First-principles data

DFT-LDA gives monoclinic AuRbKBr3F (space group Pm) (remark: doubtful: it includes the strain energy of another functional's geometry) an E_f of -1.50 eV per atom. WC predicts that tetragonal Co2LiP2 (space group I4/mmm) has a calculated E_gap of 0.00 eV. HSE06 hybrid DFT predicts that monoclinic RhCoNb10 (space group C2/m) (-1.5% biaxial strain in the (100) plane) has a mean density of states in a window of roughly ±0.4 eV centred on EF of 0.684 states/eV per atom, a ΔE vs. the undeformed cell of 6.804 meV per atom and an avg. in-plane stress (+ = tension) of -4.353 GPa. GGA-PBEsol gives hR24-tungsten triboride a resistivity ρ at 300 K of 14.7 μΩ·cm. vdW-DF-cx gives trigonal ordered ReS0.5Se1.5 (space group P-3m1) (remark: without LO-TO splitting) an ω_max(Γ) of 341 cm⁻¹. HLE17 gives In2AlAs2Sb (space group Cm) a calculated Eg^dir of 0.150 eV. optPBE-vdW predicts that orthorhombic Sn8AuCu (space group C222) has a mean density of states in a window of roughly ±0.2 eV centred on EF of 0.505 states/eV per atom. r2SCAN meta-GGA gives Ag2CaSnS4 (space group I-42m) (remark: without LO-TO splitting) an ω_max(Γ) of 344 cm⁻¹. LAK predicts that BaY2S2Se2 (space group Cccm) (remark: doubtful: it includes the strain energy of another functional's geometry) has an E_f of -2.12 eV per atom. As measured, LiAlO2 (P41212) has a volume of 10.43 Å³/atom (345 K, diffraction). optB88-vdW gives LiAlO2 (space group I-42d) an average volume per atom of 10.2 Å³/atom. r2SCAN meta-GGA predicts that trigonal ZrHf2CN2 (space group P3m1) (remark: without LO-TO splitting) has an ω_max(Γ) of 604 cm⁻¹. optB88-vdW gives monoclinic AgPtPdS3 (space group C2/m) an average volume per atom of 18.8 Å³/atom.